| Crystal | Space group | Case | Theory | Mean atomic volume [A^3/atom] | measured |
|---|---|---|---|---|---|
| Ba2PdS | Fd-3m | - | PET-OMat-S (machine-learned potential) | 34.7 | - |
| V2Au3 | I4/mmm | - | PET-MAD-S 1.6 (machine-learned potential) | 15.7 | - |
| Co2Si3 | P-3m1 | - | GAM | 11.3 | - |
| Ti3PtS8 | R-3m | at 1.5 GPa | rev-vdW-DF2 | 18.7 | - |
| Mn6C | P-31m | - | PBEsol | 9.8 | - |
| CTe2 | Pnma | - | r²SCAN+D3(BJ) | 34.8 | - |
| Tl2O6BrCl | R3m | - | PBEsol | 17.4 | - |
| RuTeCl | P1 | - | rev-vdW-DF2 | 23.0 | - |
| purple plague (AuAl2) | - | -1% uniaxial strain along [110] | PBEsol | 18.0 | unstrained AuAl2 (Fm-3m): volume 18.00 Å³/atom (diffraction) |
| CdNiO2 | Pmmm | - | PBEsol | 11.1 | - |
| C9H6FeO8 | P-1 | - | HSE06+D3(BJ) | 11.9 | volume 11.81 Å³/atom (100 K, diffraction) |
| HfTiS2Se2 | P2/m | - | rev-vdW-DF2 | 21.9 | - |
| InGaS3 | P63/mmc | - | optB88-vdW | 21.9 | - |
| Au3NbSe3Te | R3m | - | PBEsol | 27.4 | - |
| post-perovskite Fe2O3 | Cmcm | +2.4% biaxial strain in the (010) plane | PET-OMat-S (machine-learned potential) | 10.2 | unstrained Fe2O3 (R-3c): volume 10.04 Å³/atom (diffraction) |
| CeFeGa2 | Cmcm | - | r2SCAN | 18.0 | - |
| PdAu2In | P3m1 | - | WC | 17.8 | - |
| CoPdSi2 | Pmc21 | - | LAK | 13.4 | - |
| Ba2LuRuO6 | Fm-3m | started as Fm-3m | r2SCAN | 14.3 | volume 14.15 Å³/atom (diffraction) |
| Sr3LaTa2Fe2O12 | P1 | no spin | r2SCAN | 11.9 | - |
| Cd5HgO6 | C2/m | +0.8% biaxial strain in the (001) plane | optB88-vdW | 13.6 | - |
| Ti5Co2 | C2/c | +2% uniaxial strain along [010] | PET-OMat-S (machine-learned potential) | 15.3 | - |
| Ba2HfO4 | I4/mmm | at 15 GPa | MACE-MPA-0+D3(BJ) (machine-learned potential) | 15.2 | - |
| TiMoReS6 | Cm | - | r²SCAN+rVV10 | 18.1 | - |
| InGa5P3Sb3 | P3m1 | - | r2SCAN | 25.4 | - |
| TiNbCo2Cu | Pmc21 | - | PBEsol | 13.2 | - |
| Ta3V2CN4 | P3m1 | - | PBEsol | 9.9 | - |
| VAs | I41md | - | optB86b-vdW | 15.0 | - |
| AlGaO3 | C2/c | -1.6% biaxial strain in the (001) plane | PBEsol | 9.7 | - |
| NbMoCN | P3m1 | - | r2SCAN | 10.8 | - |
| KVBr6 | F-43m | - | LDA+U | 29.2 | - |
| CoNiFeCu | Pmm2 | +3% biaxial strain in the (001) plane | EAM (force field) | 11.8 | - |